r2SCAN+rVV10 gives (O2)Al2F7 (space group P-1) a volume of 11 Å³ per atom. r2SCAN+rVV10 predicts that monoclinic Sn2OS3 (space group C2/m) has a volume of 20 Å³ per atom. r²SCAN predicts that orthorhombic Ta2BC (space group Cmcm) has a volume of 11 Å³ per atom. r²SCAN gives cubic Ca2Mg2OF6 (space group Fd-3m) a volume of 12 Å³ per atom. r2SCAN+rVV10 gives monoclinic Zr2WSe7 (space group Pm) a volume of 24 Å³ per atom. r²SCAN gives K3NiPt5 (space group P-3m1) a volume of 19 Å³ per atom. r²SCAN gives TaFeAl2 (space group Pnma) a volume of 14 Å³ per atom. r²SCAN predicts that MgCrN2 (space group Pna21) has a volume of 12 Å³ per atom. r²SCAN predicts that tetragonal Mn2Pd2Al (space group I4/mmm) has a volume of 14 Å³ per atom. HSE06 gives monoclinic Mn2GeWO6 (space group P21/c) a volume of 10 Å³ per atom. r²SCAN predicts that Fe2Nb4O13 (space group C2/m) has a volume of 13 Å³ per atom. In the lab, Ca2SiO4 (P21/c) shows a volume of 12.32 Å³/atom (diffraction). r²SCAN predicts that orthorhombic Ca2SiO4 (space group Fddd) (ISPIN = 1) has a volume of 13 Å³ per atom.